Simulation summary

## AlLaSi (I41md, #109)
DFT (PBE) results
volume: 22.9 Å³ per atom

## Lu4Ba3O9 (R3, #146)
r2SCAN meta-GGA results
volume: 16.1 Å³ per atom
observed: volume = 16.24 Å³/atom (diffraction)

## BeB2Te4 (I-4, #82), no spin
r2SCAN meta-GGA results
volume: 22.6 Å³ per atom

## Fe4RbS5 (C2/m, #12)
r2SCAN meta-GGA results
volume: 25.4 Å³ per atom